First-principles data

When Ba₂ZrTiO₆ [P4/mmm, #123] (initialized in orthorhombic Pmm2) is calculated with PBE, the mean atomic volume is 14 A^3/atom.

When zinc blende tin carbide (uniaxial strain ε = -0.8% along [110]) is calculated with BLYP, the mean atomic volume is 18 A^3/atom.

When In₂Au₂O₃S₃ [C2, #5] (-2% biaxial strain parallel to (100)) is calculated with PBEsol, the mean atomic volume is 17 A^3/atom.

When Sr2HfSnO6 [P4/mcc] is calculated with PBE, the mean atomic volume is 14 A^3/atom.

When Sr2ScTaO6 [C2/c] is calculated with MACE-MPA-0 (machine-learned potential), the mean atomic volume is 13 A^3/atom.

We ran PET-OMat-S (machine-learned potential) on Ge₃Si₃N₈ [P6̄, #174] (-1% biaxial strain parallel to (0001)) and found that its mean atomic volume is 11 A^3/atom.

We ran r2SCAN on Ta₂NbAsO₁₀ [Pm, #6] (at 10 GPa) and found that its mean atomic volume is 13 A^3/atom.

When Sn₂S₃Se [P3m1, #156] (at 2 GPa) is calculated with rev-vdW-DF2, the mean atomic volume is 23 A^3/atom.

When Fe6CoPt [P4/mmm] (+1.6% biaxial strain in the (100) plane) is calculated with EAM (force field), the mean atomic volume is 12 A^3/atom.

When LaLuN₂ [P4/mmm, #123] is calculated with PBE, the mean atomic volume is 16 A^3/atom.

When Pb₃HfTi₂O₉ [P4/mmm, #123] is calculated with PBE+U, the mean atomic volume is 13 A^3/atom.

When wurtzite boron nitride is calculated with PET-OMat-S (machine-learned potential), the mean atomic volume is 6 A^3/atom. As measured, BN (F-43m) has a volume of 5.91 Å³/atom (diffraction).

When Ti₂Ni₂GeSi [P2₁/m, #11] (+0.5% biaxial strain parallel to (010)) is calculated with LDA, the mean atomic volume is 13 A^3/atom.

We ran r2SCAN on AgIn [Pm, #6] (-1.6% biaxial strain parallel to (001)) and found that its mean atomic volume is 21 A^3/atom.

When NaCuSe [P4/nmm, #129] (uniaxial strain ε = -1% along [110]) is calculated with CHGNet 0.3.0 (machine-learned potential), the mean atomic volume is 19 A^3/atom. Experiment gives unstrained NaCuSe (P4/nmm) a volume of 19.11 Å³/atom (diffraction).

We ran PBE on Cd₂SeTe [R3m, #160] and found that its mean atomic volume is 33 A^3/atom.

We ran TPSS on GeSi₃C₃Sn [P3m1, #156] (at 6 GPa) and found that its mean atomic volume is 14 A^3/atom.

When zinc blende gallium(III) arsenide [F4̄3m, #216] (uniaxial strain ε = +0.8% along [110]) is calculated with GFN1-xTB (tight binding), the mean atomic volume is 24 A^3/atom. Experiment gives unstrained GaAs (F-43m) a volume of 22.59 Å³/atom (diffraction).

We ran vdW-DF-C09 on Li₃Bi (lithium bismuthide) [P6₃/mmc, #194] (uniaxial strain ε = +0.8% along [112̄0]) and found that its mean atomic volume is 21 A^3/atom.

When Ti₆CN₅ [P2/m, #10] is calculated with PBEsol, the mean atomic volume is 9 A^3/atom.

When GePb₅C₅Sn [Cm, #8] (+2% biaxial strain parallel to (001)) is calculated with PET-OMAD-S (machine-learned potential), the mean atomic volume is 20 A^3/atom.

We ran WC on W2Mo5 [C2/m] (-1.5% uniaxial strain along [001]) and found that its mean atomic volume is 16 A^3/atom.

When SrSnZr₂O₆ [P4/mmm, #123] is calculated with r2SCAN, the mean atomic volume is 14 A^3/atom.

When SrSiCO [P3m1, #156] is calculated with SevenNet-l3i5 (machine-learned potential), the mean atomic volume is 18 A^3/atom.